Simulation summary

K2P (R-3m) | r2SCAN+rVV10 | volume 30.4 Å³/atom
CaMnO3 (calcium manganese oxide) (R-3) | DFT-HSE06 | calculated band gap 3.88 eV; vs measured: CaMnO3 (Pnma): optical gap 1.55 eV (at room temperature, from the onset of optical conductivity)
MoTlHBr6 (C2) | r2SCAN+U+rVV10 | volume 29.8 Å³/atom
Zn2Ni2Ca3Sb4 (P-3m1) | DFT-r2SCAN | sizes of spin moments (with spin-orbit coupling, Ni) 0.37 μB | net spin moment (with spin-orbit coupling) 0.97 μB per formula unit
Ru2YLaSi2 (P4mm) | DFT-r2SCAN | volume 20.4 Å³/atom
C5H6CoO4 (P2/c) | r2SCAN+rVV10 | electrons per atom (filled shells, O 2p) 4.8 | band centre from the valence band top (filled shells, O 2p) -4.73 eV
Sr2PdAu3Zn4 (P-4m2) | DFT-r2SCAN | bulk modulus 76 GPa
RuNpBa2O6 (Fm-3m) | r2SCAN+U | magnetisation 0.079 T | spin polarisation at Fermi level 100 %
HgPbCa2Cl8 (P2/m) | r2SCAN + spin-orbit coupling | valence spin splitting 0.00 meV | valence spin splitting coefficient α 0.00 eV Å | conduction spin splitting 0.00 meV | conduction spin splitting coefficient α 0.00 eV Å
BeLiRbH4 (P2_1/m) | DFT-r2SCAN | electrons per atom (filled shells, Rb 4p) 6.0 | band centre from the valence band top (filled shells, Rb 4p) -9.50 eV | electrons per atom (filled shells, H 1s) 1.2 | band centre from the valence band top (filled shells, H 1s) -1.38 eV
GeAsSe (Pnna) | r2SCAN+rVV10 | electron mass (along b) 0.48 m_e | electron mass (along c) 0.49 m_e | electron mass (along a) 0.52 m_e
Cd2RaSb2 (P-3m1) | r2SCAN+rVV10 | states at Fermi level with spin-orbit coupling 0.005 per eV per atom
Cu3Fe2Se6O18 (P2_1/c) | r2SCAN+U | calculated band gap 1.90 eV
Ga3Ir2Sr (Cmcm) | DFT-r2SCAN (remark: metallic, and in good metals electrons carry most of the heat) | bulk over shear modulus 2.19 | longitudinal sound speed 4.23 km/s | transverse sound speed 2.25 km/s | mean sound speed 2.52 km/s | Debye temperature 282 K | minimum lattice thermal conductivity 0.69 W/(m K)
CuTmS2 (Pnma) | DFT-r2SCAN | field gradient Vzz (Cu) -3.15 ×10²¹ V/m² | field gradient's asymmetry (Cu) 0.11 | quadrupole coupling size (Cu) 16.7 MHz | highest NQR line (Cu) 8.39 MHz
RhPbLiF6 (P-31c) | DFT-r2SCAN | field gradient Vzz (Li) -0.02 ×10²¹ V/m² | field gradient's asymmetry (Li) 0.00 | quadrupole coupling size (Li) 0.019 MHz | highest NQR line (Li) 0.010 MHz | field gradient Vzz (Pb) -10.1 ×10²¹ V/m² | field gradient's asymmetry (Pb) 0.00